Calculated properties

PBEsol predicts that Sn2InAu2Ag3 [Pm, No. 6] (-1.6% uniaxial strain along [001]) has a volume of 19.9 Å³/atom.
PBE gives ZnMgO2 [R-3m, No. 166] (R-3m order with 12% unlike pairs) a volume of 9.9 Å³/atom.
LDA gives PbGeBi2 [P3m1, No. 156] (remark: doubtful: it includes the strain energy of another functional's geometry) a formation energy of 0.25 eV/atom.
PBE gives Mo2W3 [C2/m, No. 12] (-2% biaxial strain in the (010) plane) (remark: doubtful) an energy relative to the unstrained cell of 20.76 meV/atom.
PBE gives a sheet of LaScGeI2 (on the lattice of LaYGeI2) a mean electron effective mass of 0.35 m_e.
GW (G0W0@PBE) predicts that perovskite KTO (-4.5% uniaxial strain along [111]) has a calculated band gap of 3.17 eV. Measurements on unstrained KTaO3 (perovskite, Pm-3m) find a band gap of 3.6 eV.
PBEsol predicts that MoCoBa2O6 [Fm-3m, No. 225] (at 10 GPa) has a volume of 12.1 Å³/atom. Measurements on MoCoBa2O6 (Fm-3m) at ambient pressure find a volume of 13.22 Å³/atom (diffraction).
PBE predicts that magnesium metasilicate (MgSiO3) [R32, No. 155] (+2.4% uniaxial strain along [1-100]) (remark: doubtful) has a hole mass (harmonic mean over directions) of 2.551 m_e.
HSE06 gives AlScN2 [P3m1, No. 156] (+3% biaxial strain in the (0001) plane, other dimensions held) a calculated band gap of 4.02 eV.
PBE gives Mn3CdTe4 [P-3m1, No. 164] (at 4.5 GPa) a lattice constant a of 4.047 Å, a lattice constant c of 12.96 Å, a density of 7.117 g/cm³, a mean distance to the nearest neighbour of 2.822 Å, a shortest distance from Te to its first shell of neighbours of 2.791 Å and a longest distance from Te to its first shell of neighbours of 2.975 Å.
r2SCAN gives Nb2NaO5 [Cmmm, No. 65] a density of 4.907 g/cm³, a mean distance to the nearest neighbour of 2.076 Å, a lattice constant a of 4.067 Å, a lattice constant b of 12.31 Å, a lattice constant c of 3.902 Å and a mean distance from the Nb site to its 5 nearest neighbours of 1.984 Å.
PBEsol gives In2Ga2As3P [P3m1] (+1% biaxial strain in the (10-10) plane) an energy relative to the unstrained cell of 1.677 meV/atom and a mean in-plane stress, positive in tension of 1.195 GPa.
MACE-MPA-0 (machine-learned potential) gives YInO3 [P3m1, No. 156] a lowest optical phonon at the zone centre (negative if imaginary) of 106.6 cm⁻¹.
rVV10 predicts that InAlP2 [P-4m2] has a calculated smallest direct gap of 1.392 eV. When In0.5Al0.5P (zincblende random alloy, F-43m) is measured, the smallest direct gap is 2.6 eV (film, low-temperature optical absorption).
PBEsol gives rutile germania a formation energy of -1.76 eV/atom. As measured, it has a formation enthalpy of -580.1 kJ/mol (298.15 K).
WC predicts that BaK2GeO4 [I-4, No. 82] (at 3 GPa) has a volume of 17.7 Å³/atom.
LDA gives SiGe [P3m1, No. 156] (+1.2% biaxial strain in the (0001) plane) a calculated band gap of 0.33 eV. In experiments on Si0.5Ge0.5 (alloy, amorphous), the optical gap is 1.45 eV (film, hydrogenated a-Si,Ge:H, about 50 at.% Ge, glow discharge, Tauc plot).
LDA predicts that ZrPtSi2 [Pmn21] (+3% biaxial strain in the (001) plane) has a density of states within about 0.2 eV of the Fermi level of 0.290 states/eV per atom, an energy relative to the unstrained cell of 25.24 meV/atom and a mean in-plane stress, positive in tension of 8.429 GPa.
HSE06@PBE gives pyrite-type magnesium ditelluride (+1.5% biaxial strain in the (111) plane, other dimensions held) a calculated smallest direct gap of 1.853 eV.
PBEsol gives NiCoGe4 [R-3m, No. 166] (on the lattice of RuNiGe4) a density of states within about 0.2 eV of the Fermi level of 0.409 states/eV per atom.
LDA gives SnTiBa2O6 [P4/mmm, No. 123] (-3% biaxial strain in the (110) plane) a volume of 12.5 Å³/atom.
PBE predicts that Co6TiGe6 [P6/mmm, No. 191] (-1% biaxial strain in the (11-20) plane) has a volume of 13.0 Å³/atom.
r2SCAN predicts that V2KCsF8 [P4/nmm, No. 129] has a calculated gap between filled and empty bands at the mesh's k-points, which can be wider than the band gap (0 if under 0.1 eV) of 0.99 eV.
PBE predicts that Ta2YLuO8 [C2, No. 5] (on the lattice of ScYTa2O8) has a lowest optical phonon at the zone centre (negative if imaginary) of 107.7 cm⁻¹.
r2SCAN predicts that Al2InP3 [P3m1, No. 156] has an elastic constant C33 of 164.3 GPa, an elastic constant C44 of 39.26 GPa, a Poisson's ratio (Hill average) of 0.270, a Vickers hardness (empirical estimate) of 6.800 GPa, a longitudinal speed of sound in a polycrystal of 6.604 km/s and a transverse speed of sound in a polycrystal of 3.709 km/s.
GW (G0W0@PBE) predicts that NaCoO2 [P-3m1] has a calculated smallest direct gap of 2.036 eV.
Stillinger-Weber (force field) gives ZnHgSeTe [R3m, No. 160] (+2.4% biaxial strain in the (0001) plane, other dimensions held) (remark: without LO-TO splitting) a highest zone-center phonon frequency of 280 cm-1.
PW91 gives TaZrC2 [P4/mmm, No. 123] (remark: doubtful: it includes the strain energy of another functional's geometry) a formation energy of -0.82 eV/atom.
AM05 gives cubic SrRuO3 [Pm-3m] (remark: not the ground state; doubtful) a net magnetic moment of 0.35 μB/atom. Experiment gives SrRuO3 (Pnma) a net moment of 0.324 μB/atom (roughly, extrapolated to 0 K, by SQUID magnetometry, on a single crystal).
MACE-MPA-0 (machine-learned potential) predicts that cubic perovskite barium tin oxide has a formation energy of -2.33 eV/atom.
PET-OMat-S+D3(BJ) (machine-learned potential) predicts that BiSb3Se2Te4 [R3m, No. 160] (-3% biaxial strain in the (0001) plane) has a volume of 29.6 Å³/atom.
PBEsol predicts that CdMg3 [Pm-3m, No. 221] (+0.8% uniaxial strain along [001]) (remark: without LO-TO splitting) has a highest zone-center phonon frequency of 253 cm-1.